Simulation summary

formula & symmetry & system & theory & remark & result & experimental value \\
\hline
Bi2NiO6 & P42/mnm & double counting: following, bands: r2scan, kelvin: 600, wavelength: 633 & r2SCAN+DMFT at 600 K with a U on the anions, paramagnetic, from the conductivity under 0.5 eV & as a metal, which may be false & plasma energy of the conductivity under 0.5 eV by DMFT 0.64 eV & - \\
Sr2P & R-3m & - & r²SCAN & the magnetic order is undecided & largest atomic moment 0.07 μB; magnetisation 0.07 T; size of the spin polarisation at Fermi level 30 % & - \\
Sc6Ni16Ge7 & Fm-3m & - & r2SCAN+rVV10 & - & mean ε2 of the transitions between bands from 800 to 2500 nm 37.5; mean absorption of a small sphere in water from 700 to 1350 nm 6.1 μm² per μm³; mean absorption of a small sphere in water from 400 to 700 nm 18.8 μm² per μm³ & - \\
ZnTi4N3 & P63/mmc & - & r²SCAN & - & plasma energy in r2SCAN 3.12 eV; resistivity at 300 K of a square wire 8 nm wide in r2SCAN 74.9 μΩ cm; phonon-limited resistivity at 77 K by Ziman's formula in r2SCAN 10.07 μΩ cm; Drude lifetime of the electrons at 300 K in r2SCAN 7.5 fs; rise of the phonon-limited resistivity with temperature at 300 K in r2SCAN 0.391 % per K; ratio of the highest to the lowest resistivity by direction in r2SCAN 1.45 & - \\
MoOs2 & C2/m & - & r²SCAN & - & net moment 0.00 μB/atom & - \\
Sc2SbO & Pmmn & - & r²SCAN & - & bulk modulus 104 GPa & - \\
TiSn2O4 & P42/mbc & temperature: 300, mass of: Sn, mass: 5.2 & Boltzmann equation in r2SCAN, with Sn's mass set to 5.2 & - & mean lattice thermal conductivity at 300 K by the Boltzmann equation in r2SCAN, with one element's mass changed 5.34 W/(m K); lattice thermal conductivity in its best direction at 300 K by the Boltzmann equation in r2SCAN, with one element's mass changed 8.72 W/(m K); lattice thermal conductivity in its worst direction at 300 K by the Boltzmann equation in r2SCAN, with one element's mass changed 3.65 W/(m K); ratio of the best direction's lattice thermal conductivity to the worst's at 300 K by the Boltzmann equation in r2SCAN, with one element's mass changed 2.39; mean lattice thermal conductivity with one isotope of each element at 300 K by the Boltzmann equation in r2SCAN, with one element's mass changed 5.39 W/(m K); mean width of the phonons, as a share of their frequency, at 300 K by the Boltzmann equation in r2SCAN, with one element's mass changed 5.91 % & - \\
ordered CuIn0.5Ga0.5Te0.5S1.5 & P1 & - & AMSET without the carriers' screening of phonons (r2SCAN's bands fitted to HSE06's, with spin-orbit coupling) & - & share of polar phonons in the pure crystal's scattering of holes at 600 K 95 %; ratio of the best axis's peak power factor with holes at 600 K by AMSET to the worst axis's at that doping 1.2; peak power factor with holes at 600 K by AMSET along the best axis 22.9 μW/(cm K²); conductivity with 10¹⁹ holes per cm³ at 600 K by AMSET 27 S/cm; mobility with 10¹⁹ holes per cm³ at 600 K by AMSET 17 cm²/(V s) & - \\
Zr2Ta2C3 & R-3m & spin-orbit: if heavy & the Boltzmann equation for a metal (r2SCAN, scaled by Ziman's formula, with PBEsol's spin-orbit correction) & - & phonon-limited resistivity at 77 K by Ziman's formula in r2SCAN, with any correction for spin-orbit coupling 1.86 μΩ cm & - \\
BaAgO2 & P4/mmm & - & r²SCAN & - & contrast of the reflectance between polarisations at 633 nm 45 points; mean ε2 of the transitions between bands from 800 to 2500 nm 0.3; mean absorption of a small sphere in water from 700 to 1350 nm 14.9 μm² per μm³; mean absorption of a small sphere in water from 400 to 700 nm 26.0 μm² per μm³ & - \\
CsAg5S3 & Pmma & - & HSE & - & calculated least direct gap 0.91 eV & - \\
Fe4CoSiB2 (213) surface & I4/mcm & - & r²SCAN & - & surface energy 2.29 J/m2 & - \\
brannerite-type ZnV2O6 & C2/m & - & r2SCAN+U & - & static permittivity 19.6 & static permittivity = 14.6 (polycrystal, microwave dielectric measurement) \\
Ni3As2 (210) surface & P-4m2 & no spin & r²SCAN & - & work function 4.94 eV & - \\
MoGa12 & Im-3m & - & r²SCAN & - & bulk modulus 85 GPa & - \\
PbSbO2Cl & Cmcm & - & r2SCAN+rVV10 & - & energy of formation -1.51 eV/atom & - \\
LaGe & Cmcm & - & r²SCAN & - & largest atomic moment 0.14 μB; magnetisation 0.00 T; size of the spin polarisation at Fermi level 0.00 %; lead of parallel spins over the best other order -11 meV per magnetic atom & - \\
HfP2S6 & Fdd2 & - & the Bethe-Salpeter equation for an X-ray absorption spectrum (on r2SCAN's bands) & - & cross-section at the first peak of the S K edge by the Bethe-Salpeter equation 0.35 Mb & - \\
Sc2Mg2Hf & I4/mmm & - & Meep, on r2SCAN & - & wire-grid extinction ratio at 193 nm 7.1 dB; wire-grid transmittance at 193 nm 23 % & - \\
HgPdP2O7 & C2/c & - & r2SCAN+rVV10 & - & density 5.46 g/cm³; energy above competing phases 7 meV/atom; cohesive energy 4.64 eV/atom & - \\
AsTe2Se6 & C2/m & - & vdW-DF-cx & - & energy of formation -0.01 eV/atom & - \\
Mg2Ti5C3 & R-3m & - & r²SCAN & - & phonon-limited resistivity at 300 K 19.7 μΩ cm & - \\
ZnMnFe4O8 & F-43m & start: r²SCAN & spin-polarised G₀W₀@r2SCAN (with r2SCAN+U's spin-orbit coupling added) & - & band gap by G0W0 from r2SCAN with spin-orbit coupling 1.69 eV; splitting of the conduction edge between the spins by G0W0 from r2SCAN with spin-orbit coupling 1.79 eV; margin from the conduction edge up to the lowest empty d level by G0W0 from r2SCAN with spin-orbit coupling 0.00 eV & - \\
ordered InSe0.75S0.25 & P63mc & - & perturbation theory (r2SCAN) & - & electronic permittivity, as AMSET was given it 6.9 & - \\
MnIr2 (103) surface & I4/mmm & - & r2SCAN+rVV10 & - & surface energy 2.66 J/m2 & - \\
Cd4OS3 & P-43m & temperature: 300, grain: 20, mass of: Cd, mass: 65.4 & Boltzmann equation in the hybrid HSE06, with Cd's mass set to 65.4 & - & share of the lattice thermal conductivity that is tunnelling between modes at 300 K by the Boltzmann equation in HSE06, with one element's mass changed 1.75 %; share of the heat-carrying phonons' scattering that is by four-phonon collisions at 300 K by the Boltzmann equation in HSE06, with one element's mass changed 25.0 %; free path beyond which half of the heat is carried at 300 K by the Boltzmann equation in HSE06, with one element's mass changed 108.6 nm; lattice thermal conductivity along a at 300 K by the Boltzmann equation in HSE06, with one element's mass changed 9.49 W/(m K); lattice thermal conductivity along b at 300 K by the Boltzmann equation in HSE06, with one element's mass changed 9.49 W/(m K); lattice thermal conductivity along c at 300 K by the Boltzmann equation in HSE06, with one element's mass changed 9.49 W/(m K) & - \\
LiAu3Cd & C2/c & - & isotropic Eliashberg theory in r2SCAN & - & superconducting temperature by isotropic Eliashberg theory 0.0 K & - \\
LiAu3 & Pm-3m & - & r²SCAN & - & net moment 0.00 μB/atom & - \\
Sc2ZnN & Cmcm & - & r²SCAN & - & London penetration depth without defects in r2SCAN, with any correction for spin-orbit coupling 78 nm; coherence length without defects in r2SCAN, with any correction for spin-orbit coupling 2742 nm; product of λ and the phonons' mean square energy in r2SCAN, with any correction for spin-orbit coupling 418 meV²; logarithmic mean energy of the phonons that couple in r2SCAN, with any correction for spin-orbit coupling 24.6 meV & - \\
MgTa2O6 & Pbcn & - & HSE & - & lattice thermal conductivity in its best direction at 300 K by the Boltzmann equation in HSE06 8.17 W/(m K) & - \\
La4Au2O9 & Pbcn & - & r²SCAN & - & shear modulus 46 GPa; Young's modulus 122 GPa & - \\
Ba3Mo2O7 & I4/mmm & - & PBE0 & - & calculated least direct gap 2.25 eV; calculated band gap with spin-orbit coupling 2.19 eV; density 6.71 g/cm³; energy above competing phases -20 meV/atom & - \\